DFT results

The (111) surface of Ra2 Sn1 in Fm-3m (slab thickness = 9.8 Å) was studied in PET-MAD-S 1.6 (machine-learned potential), where its surface energy γ equals 0.28 J m-2. Au_Ti in 1T-titanium diselenide (1 out of 9) was studied in HSE06+D3(BJ), where its energy of substitution equals 5.13 eV. The (100) surface of Ag2 Ge1 Si1 Sr1 in I4mm (slab thickness = 4.4 Å) was studied in HSE06, where its work function φ equals 3.26 eV. Within PBEsol, the (100) surface of Zr2Sb in I4/mmm (6.1 Å film) is found to have a work function φ of 3.65 eV. Within SOGGA, the (100) surface of Nb1 Si1 Y1 in P4/nmm (slab thickness = 11.9 Å) is found to have a density of states within about 0.2 eV of the Fermi energy of 1.026 states/eV per atom. Ga_Si (next to 5 Ir and 4 Ta) in Ir1 Si1 Ta1 in P21/m (1 out of 12) was studied in HSE06 (remark: doubtful: it includes the strain energy of another functional's geometry), where its energy of substitution equals 1.27 eV. Within HSE06, the (11-20) surface of AgMnSe2 in P-3m1 (5.6 Å film) is found to have a net spin moment of 1.00 Bohr magnetons per atom. P_S in Ba1 In2 S2 Se2 in Cccm (1 out of 8) was studied in r2SCAN+D3(BJ)-ATM, where its net spin magnetization integrated over the cell equals 1 μ_B and its largest on-site spin moment equals 0.515 μ_B. Within TASK, Fe1 Pt3 Si4 Y2 in C222 is found to have a density of states within about 0.4 eV of the Fermi energy of 0.344 states/eV per atom. The (110) surface of Ni3 Sc2 Y1 in P4/mmm (slab thickness = 4.5 Å) was studied in r2SCAN, where its average distance from each atom to its closest neighbor equals 2.480 Å, its slab thickness between the outermost nuclei equals 2.604 Å and its shortest interatomic distance equals 2.426 Å. Within PBEsol, Ag substituting for Cd in NaCuCdS2 in P3m1 (1 in 9) is found to have a calculated largest gap near E_F of 0.342 eV and a calculated HOMO-LUMO energy gap ΔE_HL of 0.000 eV. The (10-10) surface of Co2 Ga3 Rh1 Zr3 in P-62m (slab thickness = 18.0 Å) was studied in PBEsol, where its work function φ equals 4.00 eV. Ge_Sn^{0} in Ge1 Hf2 O8 Sn1 in Cmm2 (periodic cell with 48 atoms) was studied in DD-r2SCANH+SOC, where its calculated largest gap near E_F equals 5.240 eV and its calculated HOMO-LUMO energy gap ΔE_HL equals 5.240 eV. Sr2InSn in P21/m was studied in rev-vdW-DF2 (remark: doubtful: it includes the strain energy of another functional's geometry), where its enthalpy of formation equals -0.60 eV atom⁻¹. Within r2SCAN, In1 Sb2 Ti6 in P-62m is found to have an a-axis lattice constant of 7.273 Å and a unit cell dimension c of 3.735 Å. Within HSE06, Au5 Cu1 Y8 Zn2 in I4/mmm (remark: doubtful: it includes the strain energy of another functional's geometry) is found to have an enthalpy of formation of -0.70 eV atom⁻¹. The (11-20) surface of Ru2PtAg in R3m (6.8 Å film) was studied in HSE06, where its work function φ equals 4.44 eV. Within WC, Au1 Mn2 N1 in R-3m (remark: doubtful: it includes the strain energy of another functional's geometry) is found to have an enthalpy of formation of -0.36 eV atom⁻¹. Ga substituting for Ni in PdNiGe in P4/nmm (1 in 8) was studied in r2SCAN, where its a-axis lattice constant equals 3.629 Å, its unit cell dimension c equals 6.285 Å, its ⟨d_NN⟩ (dopant site, 8-fold coordination) equals 2.533 Å and its per-atom volume change ΔV/V_0 equals 2.231 %. sodalite-type tetracalcium trialuminate was studied in r2SCAN0, where its calculated largest gap near E_F equals 6.598 eV and its calculated HOMO-LUMO energy gap ΔE_HL equals 6.598 eV. V_Sb^{0} (site 4 of 5) in Al1 Ga4 Sb5 in Cm (30-atom supercell, elemental reference states) was studied in r2SCAN+rVV10 (remark: doubtful: it includes the strain energy of another functional's geometry), where its E_f equals 3.19 eV. A nanosheet of Te5 Ti1 in Cmcm (thickness of 2 layers) was studied in rVV10, where its density of states within about 0.2 eV of the Fermi energy equals 0.146 states/eV per atom. In the lab, undoped MgSiN2 (wurtzite-type superstructure, orthorhombic, Pna21) shows a band gap of 5.6 eV (powder, X-ray absorption and emission spectroscopy). Ni_Si in β-NaFeO2-type magnesium silicon nitride (1 out of 8) was studied in DD-RSH-CAM (remark: doubtful), where its calculated largest gap near E_F equals 2.429 eV. Within PBEsol, Ru2Co2CuAl5 in P4/mmm is found to have a density of states within about 0.4 eV of the Fermi energy of 0.466 states/eV per atom.